First-principles data

Crystal; Symmetry; Case; experimental value; Method; Remark; Valence band maximum below the vacuum level [eV]
silica (SiO2); -; (0001)-oriented slab, approx. thickness 7 Å, S instead of the outermost O; -; HSE06@PBE; -; 7.96
Ga2SeS; P6_3mc, No. 186; freestanding sheet, N = 4 layers; -; revPBE+D3(BJ); doubtful; 5.75
Pb2SeTe (110); P4mm, No. 99; 6.3 Å slab; -; HSE06@PBE; -; 4.70
InGaPAs; R3m; (11-20) surface, 6.2 Å film; -; r2SCAN+D3(BJ); -; 5.33
tetragonal strontium titanate (100); I4/mcm, No. 140; 11.0 Å slab; SrTiO3 (cubic perovskite, Pm-3m): ionisation energy = 7.5 eV ((001) face, photoelectron spectroscopy); PBEsol; -; 6.31
lead carbonate (PbCO3); -; (010)-oriented slab, slab thickness of about 8 Å; -; HSE06@PBE; -; 7.96
rock-salt RbH; Fm-3m; (110) surface, 4.2 Å film; -; HSE06@PBE; -; 3.99
InAl2P2As (010); Imm2, No. 44; 12.0 Å slab; -; HSE06@PBE; -; 5.62
Pb2CGe (11-20); R3m, No. 160; 4.1 Å slab; -; PBEsol; -; 4.45
InAlO3 (11-20); R3m, No. 160; 8.2 Å slab; -; r2SCAN; -; 6.72
SbAsO4; P2_1/m, No. 11; freestanding sheet, N = 2 layers; -; rev-vdW-DF2; -; 6.67
Si2CGe (11-20); P3m1, No. 156; 3.5 Å slab; -; PBE; -; 4.49
zinc blende ZnO (110); -; 8.2 Å slab; ZnO (P63mc): ionisation energy = 7.7 eV (hole-blocking layer, quoted as HOMO level); PBE; -; 5.93
ScSnSbTe4; R3m, No. 160; freestanding sheet, 1-layer; -; HSEsol; doubtful; 4.65
β-lead(II) oxide; Pbcm, No. 57; freestanding sheet, N = 2 layers; -; PBE+D3; -; 4.63
Ge2SeTe (010); Cm, No. 8; 6.1 Å slab; -; r2SCAN; -; 5.22
GeSi5 (11-20); P3m1, No. 156; slab thickness 5.9 Å, H-passivated; -; PBE; -; 4.84
LaSO; Cmce; (110) surface, 8.0 Å film; -; PBE; -; 3.61
chalcopyrite GaAlP2 (110); -; 7.7 Å slab; -; r2SCAN+D3(BJ); -; 5.81
ScInN2; I41/amd; (001) surface, 6.8 Å film; -; LAK; -; 3.93
H2Al2SO3; -; neutral S vacancy in a sheet, 32-atom cell; -; HSE06@PBE; doubtful; 5.01
zinc germanium nitride (ZnGeN2); R3m, No. 160; (11-20)-oriented surface, 4.8 Å slab; -; LDA+U; -; 6.04
AlBNAs (11-20); R3m, No. 160; 6.5 Å slab; -; HSE06@PBE; -; 5.38
K2NiF4-type barium orthostannate (001); -; 6.6 Å slab; -; LDA; -; 3.95
MgZnO2 (11-20); P3m1, No. 156; 9.8 Å slab; -; PBEsol; -; 5.76
indium antimonide (InSb); -; (110)-oriented slab, approx. thickness 9 Å, As instead of the outermost Sb; -; HSE06@PBE; -; 4.96
SnGeSe4; -; freestanding sheet; -; HSE03; -; 6.13
tantalum pentoxide (Ta2O5); Pmmn, No. 59; (010)-oriented surface, 19.7 Å slab; -; PBE; -; 5.59
BAlNP; R3m; (11-20) surface, 7.9 Å film; -; HSE06@PBE; -; 5.62
BeZnO2 (110); I-42d, No. 122; 6.1 Å slab; -; PBEsol; -; 6.31
2H-tungsten ditelluride; -; freestanding sheet, 1-layer; -; r2SCAN+rVV10; -; 4.86
Mg3SSeTe (100); Imm2, No. 44; 8.5 Å slab; -; PBE+D3(BJ); -; 5.53